| Compound | Space group | Case | Theory | Remark | Result | observed |
|---|---|---|---|---|---|---|
| V2TaMoC4 | C2/m, no. 12 | - | DFT-PBEsol | - | a-axis lattice constant 9.950 angstrom; unit-cell parameter b 3.013 angstrom; lattice constant c 5.257 angstrom; D_calc 9.131 g/cm3; mean nearest-neighbour (NN) spacing 2.082 angstrom; β angle of the conventional unit cell 99.92 deg | - |
| aluminium chloride (AlCl3) | C2/m, no. 12 | - | PBE+D3(BJ) | - | a-axis lattice constant 5.932 angstrom; unit-cell parameter b 10.27 angstrom; lattice constant c 6.155 angstrom; D_calc 2.489 g/cm3; mean nearest-neighbour (NN) spacing 2.329 angstrom; β angle of the conventional unit cell 108.3 deg | a = 5.914, b = 10.234, c = 6.148 Å (diffraction structure refinement, on the paper's own axes), density = 2.44 g/cm³ (D015) |
| AlGa3O6 | Cm, no. 8 | biaxially strained by -1% in the (010) plane | DFT-PBEsol | - | a-axis lattice constant 12.03 angstrom; unit-cell parameter b 3.024 angstrom; lattice constant c 5.719 angstrom; D_calc 5.464 g/cm3; mean nearest-neighbour (NN) spacing 1.849 angstrom; shortest O nearest-neighbour distance 1.824 angstrom | - |
| TiSiN | I41md | -0.8% biaxial strain in the (001) plane | DFT-PBE | - | a-axis lattice constant 4.205 angstrom; lattice constant c 7.685 angstrom; D_calc 4.397 g/cm3; mean nearest-neighbour (NN) spacing 1.961 angstrom; shortest N nearest-neighbour distance 1.887 angstrom; largest N–ligand distance in the first coordination shell 2.111 angstrom | - |
| Hf3ZrO8 | I-42m, no. 121 | under uniaxial strain of +2% in the [001] direction | DFT-PBEsol | - | a-axis lattice constant 5.041 angstrom; lattice constant c 10.50 angstrom; D_calc 9.398 g/cm3; mean nearest-neighbour (NN) spacing 2.062 angstrom; shortest O nearest-neighbour distance 2.055 angstrom; largest O–ligand distance in the first coordination shell 2.626 angstrom | - |
| TaNbP2 | P-6m2, no. 187 | P = 3 GPa | DFT-PBEsol | - | a-axis lattice constant 3.344 angstrom; lattice constant c 6.401 angstrom; D_calc 8.995 g/cm3; mean nearest-neighbour (NN) spacing 2.507 angstrom; mean distance between the phosphorus site and the 6 closest atoms 2.508 angstrom | - |
| Hf2Ti2AlN3 | P-3m1, no. 164 | - | DFT-PBEsol | - | a-axis lattice constant 3.073 angstrom; lattice constant c 23.98 angstrom; D_calc 8.832 g/cm3; mean nearest-neighbour (NN) spacing 2.238 angstrom; shortest N nearest-neighbour distance 2.080 angstrom; largest N–ligand distance in the first coordination shell 2.244 angstrom | - |
| B2 YAg | - | - | DFT-r2SCAN | - | a-axis lattice constant 3.628 angstrom; D_calc 6.845 g/cm3; mean nearest-neighbour (NN) spacing 3.142 angstrom | a = 3.62 Å (CsCl type, 298 K) |
| VTaC2 | R-3m, no. 166 | under uniaxial strain of +1.5% in the [0001] direction | DFT-PBE | - | a-axis lattice constant 3.068 angstrom; lattice constant c 15.11 angstrom; D_calc 10.35 g/cm3; mean nearest-neighbour (NN) spacing 2.156 angstrom; shortest V nearest-neighbour distance 2.139 angstrom; largest V–ligand distance in the first coordination shell 2.139 angstrom | - |
| PbZrO2Se | P4/mmm | at 2.5 GPa | DFT-PBEsol | - | a-axis lattice constant 4.117 angstrom; lattice constant c 5.355 angstrom; D_calc 7.489 g/cm3; mean nearest-neighbour (NN) spacing 2.353 angstrom; shortest O nearest-neighbour distance 2.059 angstrom; largest O–ligand distance in the first coordination shell 2.059 angstrom | - |
| BaTiO3 | Amm2 | +3.6% biaxial strain in the (001) plane | DFT (LDA) | - | a-axis lattice constant 4.065 angstrom; unit-cell parameter b 5.789 angstrom; lattice constant c 5.506 angstrom; D_calc 5.978 g/cm3; mean nearest-neighbour (NN) spacing 2.059 angstrom; shortest Ti nearest-neighbour distance 1.857 angstrom | BaTiO3 (Amm2): a = 3.983, b = 5.675, c = 5.692 Å (neutron diffraction, on the paper's own axes); unstrained BaTiO3 (phase not stated): density = 5.9 g/cm³ (described as isotropic) |
| VW4Ge3Si7 | Cm, no. 8 | biaxially strained by -1.2% in the (100) plane | DFT-PBEsol | - | a-axis lattice constant 19.94 angstrom; unit-cell parameter b 4.498 angstrom; lattice constant c 4.509 angstrom; D_calc 9.921 g/cm3; mean nearest-neighbour (NN) spacing 2.569 angstrom; shortest W nearest-neighbour distance 2.584 angstrom | - |
| Sr2HfSnO6 | Fm-3m | at 4.5 GPa | DFT-r2SCAN | - | a-axis lattice constant 8.103 angstrom; D_calc 7.096 g/cm3; mean nearest-neighbour (NN) spacing 2.191 angstrom; mean distance between the strontium site and the 12 closest atoms 2.865 angstrom | - |
| Fe2VO3F3 | Pmn2_1, no. 31 | - | PBE+U | - | a-axis lattice constant 9.363 angstrom; unit-cell parameter b 4.768 angstrom; lattice constant c 4.768 angstrom | - |
| LiLaIn6 | P4/mmm, no. 123 | under uniaxial strain of +2% in the [110] direction | DFT-PBEsol | doubtful: the k-mesh, or the interpolation on it, may be too coarse | a-axis lattice constant 4.675 angstrom; lattice constant c 8.915 angstrom; D_calc 7.116 g/cm3; mean nearest-neighbour (NN) spacing 3.152 angstrom; shortest La nearest-neighbour distance 3.259 angstrom; average transverse strain -0.716 % | - |
| NaMgP | P63mc | +2.25% biaxial strain in the (0001) plane | DFT (LDA) | - | a-axis lattice constant 4.340 angstrom; lattice constant c 8.955 angstrom; D_calc 1.779 g/cm3; mean nearest-neighbour (NN) spacing 2.637 angstrom; shortest Mg nearest-neighbour distance 2.531 angstrom; largest Mg–ligand distance in the first coordination shell 2.531 angstrom | - |